YGaI2Cl2 (P-1), -2% biaxial strain in the (001) plane; r²SCAN+rVV10; volume 34.1 Å³/atom
BeHgZn2S4 (beryllium mercury zinc sulfide) (R3m); DFT (PBEsol); elastic constant C13 50.42 GPa; elastic constant C33 157.3 GPa; elastic constant C44 28.35 GPa; Poisson's ratio (Hill average) 0.320; longitudinal speed of sound in a polycrystal 4.793 km/s; transverse speed of sound in a polycrystal 2.467 km/s
PNO2F6 (C2/m); HSE06+D3; volume 12.2 Å³/atom
NiAg8 intermetallic (I4/mmm); EAM (force field); elastic constant C44 53.03 GPa; Poisson's ratio (Hill average) 0.358; longitudinal speed of sound in a polycrystal 3.926 km/s; transverse speed of sound in a polycrystal 1.848 km/s; elastic Debye temperature 243.0 K
TaAu5 (Cmmm); HSE06 hybrid DFT; lowest optical phonon at the zone centre (negative if imaginary) 50.88 cm⁻¹
TiBi (P213); HSE12; bulk modulus 104 GPa
TiMo3S6Te2 (P3m1), in the unit cell of ZrMo3S6Te2; HSE06+D3(BJ); density of states within about 0.4 eV of the Fermi level 0.151 states/eV per atom
C8H8N18O8 (P-1), +2% (001) biaxial strain; r²SCAN+D3(BJ); volume 10.2 Å³/atom [experimental value: unstrained C8H8N18O8 (P-1): volume = 10.31 Å³/atom (85 K, diffraction)]
KSeO4 (P-1); DFT (PBEsol); electron effective mass 1.39 m_e
ErRhIn5 intermetallic (P4/mmm); MS1; reflectance at 589 nm 61.02 %; refractive index at 589 nm 3.087; extinction coefficient at 589 nm 3.870; refractive index at 193 nm 1.174; extinction coefficient at 193 nm 2.115
PrAg7O12 (Im-3); SevenNet-l3i5 (machine-learned potential); volume 12.8 Å³/atom
Ru3Ga2B2 (ruthenium gallium boride) (Cmmm); DFT-LDA; density of states within about 0.2 eV of the Fermi level 0.465 states/eV per atom
ordered Ba0.5Sr0.5Tl2Se2 (P2/m); HSE06 hybrid DFT; computed band gap 1.82 eV
InBiSb2S3Te3 (Pm); r²SCAN+D3(BJ) (remark: doubtful); onset of strong absorption (10 per μm) 1.271 eV
Co6PtNi intermetallic (C2/m); DFT (PBEsol); formation energy -0.01 eV/atom
Ru2As3P (Pm); HSE06 hybrid DFT; computed smallest direct gap 1.497 eV; median energy of the optical transitions 4.395 eV
In6PN2Sb3 (Cm); N12; density of states within about 0.4 eV of the Fermi level 0.214 states/eV per atom
Pt5Zn3 intermetallic (Cmmm); MS0; density of states within about 0.2 eV of the Fermi level 0.494 states/eV per atom
MoPt2-type VNi2; DFT-LDA; density of states within about 0.2 eV of the Fermi level 0.812 states/eV per atom; mean Fermi velocity 3.681 10⁵ m/s
CoNi3 intermetallic (I4/mmm); PBEsol+SOC; density of states within about 0.2 eV of the Fermi level 1.282 states/eV per atom; largest spin moment on one atom 1.688 μB; largest orbital moment on one atom, in size 0.078 μB [experimental value: CoNi3 (Fm-3m): ordered moment = 1.9 μB (for Co, neutron diffraction)]
ordered Cs0.5K0.5CaSb (P4mm); DFT (PBEsol) (remark: without LO-TO splitting); highest zone-center phonon 196 cm-1
AgCd2GaS4 (silver cadmium gallium sulfide) (I-42m); SCAN0; computed band gap 2.96 eV [experimental value: AgCd2GaS4 (Pmn21): band gap = 2.28 eV (single crystal, 297 K, optical absorption edge)]
HfTiMo2N2 (Pm), +2.25% shear strain between [001] and [010]; MS-PBEl; density of states within about 0.2 eV of the Fermi level 0.432 states/eV per atom; energy relative to the unstrained cell 3.223 meV/atom; shear stress 3.598 GPa
PtCo2Pd intermetallic (P3m1); DFT (PBEsol) (remark: doubtful); magnetocrystalline anisotropy (positive for an easy axis) 0.184 meV/atom; magnetocrystalline anisotropy per volume (positive for an easy axis) 2.288 MJ/m³